Computed values

Q: What does PET-OMat-S (machine-learned potential) give for V$_\text{Co}$[0] in HfCoAl$_{2}$ (P4/mmm, no. 123) (32-atom cell, from the pure elements)?
A: The formation energy is 0.98 eV.

Task: estimate the DFT (PBEsol) result for the UPt (11$\bar{2}$0) surface (R$\bar{3}$m, no. 166) (8.5 Å film).
Answer: mean distance to the nearest neighbour 2.749 Å, distance between the film's outermost nuclei 7.101 Å and shortest distance between two atoms 2.685 Å

Q: What does HSE12s give for the ordered Cd$_{0.6}$Zn$_{0.4}$Se$_{0.4}$Te$_{0.6}$ (100) surface (Imm2, no. 44) (6.5 Å film)?
A: The computed smallest direct gap is 2.105 eV.

Q: What does DFT-LDA give for LaCeInGe$_{2}$ (Cmmm, no. 65)?
A: The computed band gap is 0.00 eV.

Task: estimate the DFT (PBEsol) result for the (11-20) surface of RbLi2YCl6 (R-3) (6.5 Å film).
Answer: electron affinity 2.43 eV

Task: estimate the SG4 result for the ordered Sc$_{0.5}$Ga$_{0.5}$N (010) surface (Cm, no. 8) (5.1 Å film).
Answer: electron affinity 2.65 eV

Q: What does PET-OMAD-S (machine-learned potential) give for Hf3ZrPt4Ga2Bi2 (C2)?
A: The formation energy is -0.83 eV/atom.

Q: What does DD-r²SCANH give for a neutral F vacancy in BSF (P21/m) (24-atom cell)?
A: The computed gap between filled and empty levels is 3.696 eV, the net spin moment of the cell is 1 μB and the largest spin moment on one atom is 0.414 μB.

Q: What does B1WC give for S$_\text{O}$ (site 1 of 4) in Ag$_{2}$ZnSiO$_{4}$ (Pc, no. 7) (1 in 16)?
A: The computed widest gap near the Fermi level is 1.499 eV and the computed gap between filled and empty levels is 1.499 eV.

Q: What does r2SCAN meta-GGA give for MgAl$_{3}$Sc$_{2}$Cd$_{2}$ (Immm, no. 71)?
A: The mean distance from Al to its 14 nearest neighbours is 3.178 Å.

Task: estimate the HSE06 hybrid DFT result for ordered AlP$_{0.5}$Sb$_{0.5}$ (I$\bar{4}$2d, no. 122).
Answer: computed widest gap near the Fermi level 1.808 eV and computed gap between filled and empty levels 1.808 eV

Q: What does r²SCAN+D3(BJ)-ATM+SOC give for a sheet of Mo3S2Se3Te (Cm) (1 layer)?
A: The electron effective mass is 0.50 m_e.

Q: What does HSE06 hybrid DFT give for ordered In$_{0.375}$Ga$_{0.625}$P$_{0.25}$Sb$_{0.75}$ (Pmm2, no. 25)?
A: The computed widest gap near the Fermi level is 0.387 eV and the computed gap between filled and empty levels is 0.387 eV.

Q: What does HSE06 hybrid DFT give for the VW$_{2}$Ge$_{3}$Si$_{3}$ (110) surface (I4mm, no. 107) (6.8 Å film)?
A: The density of states within about 0.2 eV of the Fermi level is 0.567 states/eV per atom.

Task: estimate the HSE06 hybrid DFT result for V$_\text{Cl}$[0] in SrBiO$_{2}$Cl (P2$_{1}$/m, no. 11) (30-atom cell).
Answer: computed widest gap near the Fermi level 3.237 eV, computed gap between filled and empty levels 0.620 eV, net spin moment of the cell 1 μB and largest spin moment on one atom 0.029 μB
Experiment gives undoped SrBiO2Cl (Cmcm) a band gap of 3.5 eV (powder).

Q: What does r2SCAN meta-GGA give for Rh substituting for Si in In2Si2O7 (C2/m) (1 in 6)?
A: The net spin moment of the cell is 1 μB and the largest spin moment on one atom is 0.503 μB.